Q: What does B3PW91 give for BaSeBr (Immm, orthorhombic) (-3% uniaxial strain along [010])?
A: The calculated direct band gap is 3.157 eV.

Task: estimate the DFT-HSE06 result for Cu2CrS4 (P-42m).
Answer: calculated direct band gap 1.282 eV

Task: estimate the DD-RSH-CAM result for Zn2GeSiN4 (I-42m, tetragonal) (-3% uniaxial strain along [001]).
Answer: calculated direct band gap 3.859 eV

Q: What does DFT-r2SCAN give for FrScO2 (P63/mmc)?
A: The calculated direct band gap is 3.378 eV.

Q: What does rVV10 give for Zn4Se3Te (Pmm2, orthorhombic) (+3.6% shear strain between [100] and [001])?
A: The calculated direct band gap is 0.865 eV.

Q: What does TASK give for CuSiPS (R3m, rhombohedral)?
A: The calculated direct band gap is 1.678 eV.

Task: estimate the DFT-PBEsol result for Hf2N2S (P-3m1, trigonal) (at 4 GPa).
Answer: calculated direct band gap 1.927 eV

Q: What does DFT (LDA) give for Mg2LaTaO6 (R-3, rhombohedral)?
A: The calculated direct band gap is 4.272 eV.

Q: What does DFT-HSE06 give for Bi4Al3GaO12 (P-1, triclinic)?
A: The calculated direct band gap is 3.896 eV.

Task: estimate the HISS result for Rb2AsBr5 (I4mm, tetragonal).
Answer: calculated direct band gap 3.949 eV

In the lab, K2PdCl4 (P4/mmm) shows an optical gap of 1.83 eV (single crystal, 8 K, optical absorption).
Task: estimate the DFT-r2SCAN result for K2PdCl4 (P4/mmm).
Answer: calculated direct band gap 1.782 eV

Task: estimate the DSH result for Ag3As11 (Cm, monoclinic) (+1% biaxial strain in the (001) plane).
Answer: calculated direct band gap 1.326 eV

Task: estimate the BLYP result for Na2SiSeO6 (R3) (+2.25% biaxial strain in the (11-20) plane, other dimensions held).
Answer: calculated direct band gap 2.915 eV

Task: estimate the PBE0 result for lanthanum tantalate (I4_1/a, tetragonal).
Answer: calculated direct band gap 7.299 eV

Task: estimate the vdW-DF-cx result for strontium tungstate (P2/c, monoclinic).
Answer: calculated direct band gap 3.370 eV

Q: What does LAK give for CdSb2 (I4122)?
A: The calculated direct band gap is 0.672 eV.

Task: estimate the r2SCAN+SOC result for GaAl2BAs4 (R3m, rhombohedral).
Answer: calculated direct band gap 0.409 eV

Q: What does revPBE0 give for SnSi5 (I-4m2, tetragonal) (+3% uniaxial strain along [001])?
A: The calculated direct band gap is 1.743 eV.

Task: estimate the r2SCAN+D3(BJ) result for W2SnS3Se3 (Cm, monoclinic) (+1.6% biaxial strain in the (001) plane, other dimensions held).
Answer: calculated direct band gap 0.451 eV

Q: What does DSH give for Na2YBiTe4 (P2/m, monoclinic) (+2% biaxial strain in the (100) plane)?
A: The calculated direct band gap is 2.146 eV.

In the lab, Sn3SSe5 (alloy, P-3m1) shows an optical gap of 1.41 eV (300 K, piezoreflectance).
Q: What does HSE06+D3(BJ) give for Sn3SSe5 (R3, rhombohedral)?
A: The calculated direct band gap is 1.618 eV.

Task: estimate the WC result for SrBePH (P3m1, trigonal).
Answer: calculated direct band gap 2.299 eV

In experiments on AgCuIn2Se4 (alloy, I-42d), the band gap is 1.09 eV (film, 300 K, optical transmission).
Q: What does DFT-HSE06 give for AgCuIn2Se4 (I-42m, tetragonal)?
A: The calculated direct band gap is 0.608 eV and the harmonic mean of the directional hole effective masses is 0.200 m₀.

Task: estimate the PBEsol+D3 result for MgIn2SnO6 (R3, rhombohedral) (+1% uniaxial strain along [1-100]).
Answer: calculated direct band gap 1.860 eV